Formula & Space group & System & experiment & Functional & Remark & Result \\
\hline
HfTiN$_2$ & P4/mmm & (110) surface, d$_{slab}$ = 8.7 Å & - & PET-MAD-S 1.6 (machine-learned potential) & - & surface energy per unit area 1.33 J m-2 \\
Si$_2$ZrTiO$_8$ & Pmm2 & - & - & DFT (PBE) & - & formation energy from the elements -2.90 eV/atom \\
Fe$_2$PtNi$_9$ & P$\bar{3}$m1 & (0001) surface, d$_{slab}$ = 18.6 Å & - & PW91 & - & calculated band gap 0.00 eV \\
Pb$_2$SSe & P4/nmm & (100) surface, d$_{slab}$ = 4.3 Å & bulk PbS0.5Se0.5 (alloy, Fm-3m): band gap 0.33 eV (300 K) & TPSS & - & calculated band gap 1.75 eV \\
CsKAs2F12 & P-1 & - & - & DFT (PBEsol) & - & Voigt–Reuss–Hill shear modulus 4.58 GPa; VRH-averaged elastic modulus E 11.84 GPa \\
In$_5$GaN$_6$ & P3m1 & Mg incorporated on the In sublattice (Mg$_{In}$) (site 2 of 5), sublattice concentration 1/15 & - & DFT (r2SCAN) & - & unit cell dimension a 3.474 angstrom; lattice parameter c 16.98 angstrom; average distance from the dopant site to its 4 nearest neighbors 2.083 angstrom; atomic volume change ΔΩ/Ω$_0$ -1.024 % \\
TiO2 & Pnma & (001) surface, 18.0 Å film & TiO2 (rutile, P42/mnm): mean surface energy 2.2 J/m² (surface enthalpy) & TPSS & doubtful: it includes the strain energy of another functional's geometry & surface energy per unit area 0.68 J m-2 \\
Ga2TeSe & R3m & sheet, 3 layers & - & PBEsol+D3 & doubtful & ionization potential (IP) 5.24 eV \\
IrCoNiSi$_6$ & P3m1 & - & - & PET-OMat-S (machine-learned potential) & - & formation energy from the elements -0.43 eV/atom \\
FeCoNi & Imm2 & (010) surface, d$_{slab}$ = 8.8 Å & - & DFT (PBE) & - & density of states within about 0.2 eV of the Fermi energy 1.138 states/eV per atom; degree of spin polarisation around E$_F$ -72.36 %; largest local spin magnetic moment μ$_{spin}$ 2.947 μ_B \\
Cd$_3$SSe$_2$ & Cm & - & - & DFT (PBEsol) & - & formation energy from the elements -0.57 eV/atom \\
MnSb2F12 & P-1 & - & - & DFT (LDA) & - & net magnetic moment μ 0.33 μB per atom \\
TiGe$_2$O$_6$ & C2/c & - & - & DFT (PBEsol) & - & calculated lowest direct band-gap energy E$_{dir}$ 3.193 eV \\
Ge2BiSb3Te8 & Cm & sheet, 2 layers & - & rev-vdW-DF2 & doubtful & work function Φ 4.45 eV \\
In$_2$Ga$_3$AlN$_6$ & P3m1 & Ge incorporated on the N sublattice (Ge$_{N}$) (site 5 of 6), doped with 4.17% germanium & - & PBE+D3(BJ) & - & calculated energy gap between occupied and unoccupied states 0.000 eV \\
CuPt-ordered Ga$_2$PAs & - & - & Ga2PAs (alloy, F-43m): band gap 2.0 eV (300 K) & HSE06@PBE & - & calculated width of the largest electronic gap close to E$_F$ 1.789 eV; calculated energy gap between occupied and unoccupied states 1.789 eV \\
L12 Au$_3$Ag & Pm$\bar{3}$m & (111) surface, d$_{slab}$ = 4.7 Å & - & DFT (PBEsol) & - & surface energy per unit area 1.00 J m-2 \\
KSn2AsBr2 & P-6m2 & (11-20) surface, 8.3 Å film & - & hybrid DFT (HSE06) & - & calculated band gap 0.94 eV \\
CaI2 & Pnnm & (001) surface, 6.8 Å film & - & DFT (r2SCAN) & - & ionization potential (IP) 6.10 eV \\
In2SeS & R3m & As substituting for S, 1 in 7 & - & PBE+D3(BJ) & doubtful & substitutional energy 1.56 eV \\
RbGeCl$_3$ & P2$_1$/m & - & - & DFT (PBEsol) & doubtful & hole eff. mass (directional harmonic avg.) 1.809 m_0 \\
Na$_2$HCl & - & slab cut parallel to the (11$\bar{2}$0) plane, approx. thickness: 7 Å, orientation: {110} (parent cubic basis) & - & HSEsol & - & ionization potential (IP) 5.54 eV \\
NaBiS$_2$ & R$\bar{3}$m & (11$\bar{2}$0) surface, d$_{slab}$ = 8.0 Å & - & PBE+D3(BJ) & - & electron affinity (EA) 2.96 eV \\
Ge2Si & C2/m & (100) surface, 11.9 Å film, hydrogen-capped & - & HSE06@PBE & - & electron affinity (EA) 3.12 eV \\
cubic CdS & F$\bar{4}$3m & - & volume 24.81 Å³/atom (diffraction) & revPBE+D3(BJ) & - & volume per atom 25.0 Å^3/atom \\
WMoS$_3$Se & P3m1 & neutral W-on-S antisite defect (W$_{S}$) (site 2 of 3), calculated in a cell of 24 atoms & - & rev-vdW-DF2 & - & total magnetization of the cell 1.964 μ_B; largest local spin magnetic moment μ$_{spin}$ 1.131 μ_B \\
NbTaC$_2$ & P4/mmm & (110) surface, d$_{slab}$ = 8.9 Å & - & DFT (PBE) & - & surface energy per unit area 1.57 J m-2 \\
MoO$_{5}$P & P4/n & - & MoO5P (Cc): volume 12.23 Å³/atom (300 K, diffraction) & DFT (PBEsol) & - & volume per atom 11.6 Å^3/atom \\
CaCdZn$_4$Ge$_2$ & R$\bar{3}$m & - & - & DFT (PBE) & - & unit cell dimension a 4.189 angstrom; lattice parameter c 32.02 angstrom \\
Rh$_2$Sn & Pnma & Ga incorporated on the Sn sublattice (Ga$_{Sn}$), sublattice concentration 1/8 & - & DFT (PBEsol) & - & unit cell dimension a 5.485 angstrom; cell parameter along the b axis 4.179 angstrom; lattice parameter c 7.986 angstrom; average distance from the dopant site to its 10 nearest neighbors 2.667 angstrom; atomic volume change ΔΩ/Ω$_0$ -1.520 % \\
C54 RuAl$_2$ & - & neutral O at an interstitial site (O$_{i}$), 24-atom cell, Ru-rich growth conditions & - & SCAN & doubtful: it includes the strain energy of another functional's geometry & E$_{form}$ -0.49 eV \\
Si$_2$GeSn & P3m1 & (11$\bar{2}$0) surface, hydrogen-terminated film, 8.1 Å thick & - & DFT (r2SCAN) & - & electron affinity (EA) 3.20 eV \\